At the HSE level, C$_{9}$H$_{8}$O$_{4}$ (P$\bar{1}$, No. 2) shows a computed E$_{gap}$ of 4.68 eV.
According to r²SCAN, magnesium orthogermanate (Imma, No. 74) has a computed E$_{gap}$ of 3.80 eV. Experimentally, Mg2GeO4 (spinel, Fd-3m) has an optical gap of 5.1 eV (film, spectroscopic ellipsometry).
According to HSE, Li4NiPdGe2 (P-4m2) has a computed E$_{gap}$ of 0.00 eV.
According to r²SCAN, AgVAsO$_{6}$ (C2/c, No. 15) has a computed E$_{gap}$ of 0.48 eV.
At the r²SCAN level, Ca$_{8}$ZnSn$_{2}$ (C2/m, No. 12) shows a computed E$_{gap}$ of 0.00 eV.
According to HSE, SnGeAsP (P3m1, No. 156) has a computed E$_{gap}$ of 0.12 eV.
According to HSE, CsGaSe$_{3}$ (P2$_{1}$/c, No. 14) has a computed E$_{gap}$ of 2.73 eV. As measured, it has an optical gap of 2.17 eV (at an unstated temperature, by diffuse reflectance, on a powder).
At the HSE level, Ac$_{3}$Ni$_{2}$MnO$_{9}$ (P$\bar{3}$m1, No. 164) shows a computed E$_{gap}$ of 0.00 eV.
At the HSE level, Sr$_{2}$GaNbO$_{6}$ (Fm$\bar{3}$m, No. 225) shows a computed E$_{gap}$ of 4.86 eV. Measurements on Sr2GaNbO6 (I4/m) find a band gap of 3.8 eV (powder, diffuse reflectance).
According to HSE, potassium hydrogen disulfate (P2$_{1}$/c, No. 14) has a computed E$_{gap}$ of 7.58 eV.
According to r²SCAN, Sc$_{4}$Pd$_{2}$Pt (R$\bar{3}$m, No. 166) has a computed E$_{gap}$ of 0.00 eV.
At the HSE level, K$_{4}$Pu$_{3}$SbS$_{8}$ (R$\bar{3}$m, No. 166) shows a computed E$_{gap}$ of 2.43 eV.